DFT results

orthorhombic NbNiSi3 in Cmmm, no. 65
functional: r²SCAN
formation enthalpy: -0.3 eV/atom

rhombohedral LaCuO3, uniaxial strain ε = -1% along [11-20]
functional: PET-MAD-S 1.6 (machine-learned potential)
mean atomic volume: 11 Å³/atom
lab value: unstrained LaCuO3 (R-3c): volume = 11.54 Å³/atom (diffraction)

hexagonal LaCdGa in P63/mmc, no. 194
functional: GGA-PBEsol
mean atomic volume: 25 Å³/atom

triclinic C7H3ClN2O2 in P-1, no. 2, at a pressure of 6 GPa
functional: HSE06+D3(BJ)
calculated E_g (direct): 3.454 eV

orthorhombic NaK3ZrSe2S2 in Cmm2, no. 35
functional: HSE
calculated band gap: 3.4 eV

n = 2 Ruddlesden–Popper Ba3Hf2S7, +1.2% shear, axes [110] and [001]
functional: r²SCAN
m_e*: 0.28 m₀

tetragonal MnFe2Pt2Ni5 in P4/mmm, no. 123
functional: CHGNet 0.3.0 (machine-learned potential)
mean atomic volume: 12 Å³/atom

monoclinic InAlTeSe2 in Cm, no. 8
functional: TASK
directionally averaged hole effective mass (harmonic mean): 0.680 m₀

tetragonal RuNi2Al3 in P4/mmm, no. 123
functional: GGA-PBEsol
formation enthalpy: -0.7 eV/atom

tetragonal CHN in I4mm, no. 107, at a pressure of 4 GPa
functional: r²SCAN
calculated band gap: 6.5 eV

monoclinic MnPdSeS3 in Cm, no. 8, uniaxial strain ε = -0.8% along [010]
functional: rSCAN
magnetic moment per atom: 0.5 μB per atom

trigonal In4Pb in P-3m1, no. 164
functional: r²SCAN
density of states within about 0.2 eV of the Fermi energy: 0.435 states/eV per atom

rhombohedral Sc2MnZrO6 in R3, no. 146
functional: r²SCAN
remark: doubtful
directionally averaged hole effective mass (harmonic mean): 4.556 m₀

trigonal K3Cl2Br in P-3m1, no. 164
functional: GGA-PBEsol
formation enthalpy: -1.9 eV/atom

trigonal TaNb6MoC4 in P3m1, no. 156
functional: optB88-vdW
density of states within about 0.4 eV of the Fermi energy: 0.476 states/eV per atom

tetragonal CaZn2As2 in P4/nmm, no. 129
functional: r²SCAN
formation enthalpy: -0.5 eV/atom